Simulation summary

DFT-PBE run on anatase (titanium(IV) oxide) finished: total energy with respect to the rutile-type structure = -27.54 meV/atom
DFT-PBE run on GeCrTe3, two-dimensional crystal, ε_biax = +4% in plane finished: net spin moment = 0.60 μB/atom
PW91 run on Ru3O8 [Cmmm, #65] finished: calculated Eg = 0.00 eV
DFT (r2SCAN) run on Li2MnNiO4 [Imma, #74] finished: net spin moment = 0.12 μB/atom
r2SCAN+D3(BJ) run on W2Mo2S3Se5 [Cm], +2% biaxial strain in the (100) plane, other dimensions held finished: direction-averaged hole mass mh (harmonic mean) = 0.759 m_0, strain-induced change in total energy = 11.84 meV/atom, mean in-plane normal stress in the tension-positive convention = 4.820 GPa
DFT-PBE run on SnGeSe4, sheet, +1.2% biaxial strain in its plane (remark: doubtful) finished: average electron effective mass = 0.38 m_0
DFT-PBEsol run on TiTaC2 [P4/mmm, #123], uniaxial strain ε = -1% along [100] (remark: without LO-TO splitting) finished: top zone-centre optical mode = 639 cm-1
hybrid DFT (HSE06) run on FeCoF4 [Cmmm, #65], uniaxial strain ε = -1.6% along [010] finished: net spin moment = 0.17 μB/atom
DFT-PBE run on Nb3WPd4Si4 [Pm, #6] finished: average DOS within approximately ±0.4 eV of the Fermi level = 0.530 states/eV per atom
DFT-PBEsol run on BaSnGe3O9 [P-6c2, #188], under 4 GPa pressure finished: relative change in volume ΔV/V0 = -3.643 %
GFN1-xTB (tight binding) run on In6SbAs2P3 [P31m, #157] finished: volume = 28.1 Å3/atom
DFT-PBE run on Cs2HfF6 (caesium hexafluorohafnate) [P-3m1, #164] finished: average electron effective mass = 1.12 m_0
DFT (r2SCAN) run on MnFeP2 [Pmc21, #26] finished: average DOS within approximately ±0.4 eV of the Fermi level = 0.531 states/eV per atom, DOS spin polarization near EF = -44.95 %, maximum spin magnetic moment on a single atom = 1.397 Bohr magnetons
DFT-PBE run on CaNiOS [Pmmm, #47] finished: ρ = 3.635 g/cc, average distance from each atom to its closest neighbor = 2.197 Å, unit-cell parameter a = 3.790 Å, b lattice parameter = 3.853 Å, lattice constant c = 4.595 Å, mean distance between the nickel site and the 4 closest atoms = 2.096 Å
EAM (force field) run on Fe3Ni2 [P4/mmm, #123], (001) in-plane biaxial strain of -1% (remark: doubtful: it relaxed to a cell whose proportions differ from the given one's by over 8%) finished: strain-induced change in total energy = 0.736 meV/atom, mean in-plane normal stress in the tension-positive convention = -1.133 GPa
DFT-PBE run on BeZnO2 [P3m1, #156], +1.5% biaxial strain in (0001), no Poisson relaxation finished: frequency of the lowest Γ-point optical mode (negative values denote imaginary frequencies) = 179.8 cm-1, mean electronic dielectric constant ε∞ = 3.846, isotropically averaged refractive index n(λ → ∞) = 1.961, optical anisotropy Δn (ne − no) = 0.043
PET-OMat-S (machine-learned potential) run on TiRu2NbO8 [Cmmm, #65] (remark: without LO-TO splitting) finished: top zone-centre optical mode = 704 cm-1
DFT-PBEsol run on Hf2N (dihafnium nitride) [P42/mnm, #136], (001) in-plane biaxial strain of +2.25% finished: volume = 15.5 Å3/atom
SevenNet-l3i5 (machine-learned potential) run on ZrTaCSi [R3m] finished: frequency of the lowest Γ-point optical mode (negative values denote imaginary frequencies) = 126.3 cm-1
DFT-PBE run on Li2ScTaS4 [P2/m], on the lattice of Li2ScTaSe4 finished: average DOS within approximately ±0.2 eV of the Fermi level = 0.458 states/eV per atom
DFT-PBEsol run on GeSi2O6 [C222, #21], (010) in-plane biaxial strain of +1.6% finished: longest Si–neighbour distance in the first coordination sphere = 1.633 Å, strain perpendicular to the (010) plane = -2.067 %
DFT-PBEsol run on Na4Mg2SeS3 [Fmm2, #42] finished: volume = 25.3 Å3/atom
DFT-PBE run on ordered Ge0.5Sn0.5O2 [P21/c, #14], (001) in-plane biaxial strain of +0.8% finished: strain-induced change in total energy = 1.273 meV/atom, mean in-plane normal stress in the tension-positive convention = 2.251 GPa
DFT-PBE run on InAlAsP [Pmm2, #25], uniaxial strain ε = +2% along [100] finished: volume = 25.1 Å3/atom
vdW-DF run on Mg2CaHgO4 [R3m, #160], under 15 GPa pressure finished: direction-averaged hole mass mh (harmonic mean) = 1.509 m_0
DFT (LDA) run on PtCuSn2 [P-3m1], +2% biaxial strain in the (0001) plane finished: volume = 19.0 Å3/atom
DFT-PBE run on HfSn3S4Se4, two-dimensional crystal (remark: doubtful: the gap is so narrow that the bands may be inverted) finished: average electron effective mass = 0.31 m_0
DFT (LDA) run on ScTaMo2 [P2/m, #10], (001) in-plane biaxial strain of -1% finished: calculated Eg = 0.00 eV
MACE-MPA-0 (machine-learned potential) run on Ag3Sb [Pmmn, #59] finished: volume = 20.1 Å3/atom; vs experiment: volume = 19.03 Å³/atom (diffraction)
DFT-PBE run on Y2AlInN4 [R3m, #160] finished: calculated Eg = 0.97 eV
DFT-PBEsol run on orthorhombic perovskite barium metatitanate finished: unit-cell parameter a = 3.961 Å, b lattice parameter = 5.684 Å, lattice constant c = 5.707 Å, ρ = 6.028 g/cc, average distance from each atom to its closest neighbor = 2.071 Å, shortest center-to-vertex distance in the Ti coordination polyhedron = 1.866 Å; vs experiment: a = 3.99, b = 5.669, c = 5.682 Å (diffraction, on the paper's own axes); BaTiO3 (P4mm): density = 6.08 g/cm³
DFT-PBEsol run on ordered GaAs0.5Sb0.5 [P3m1, #156] finished: formation energy per atom = -0.17 eV/atom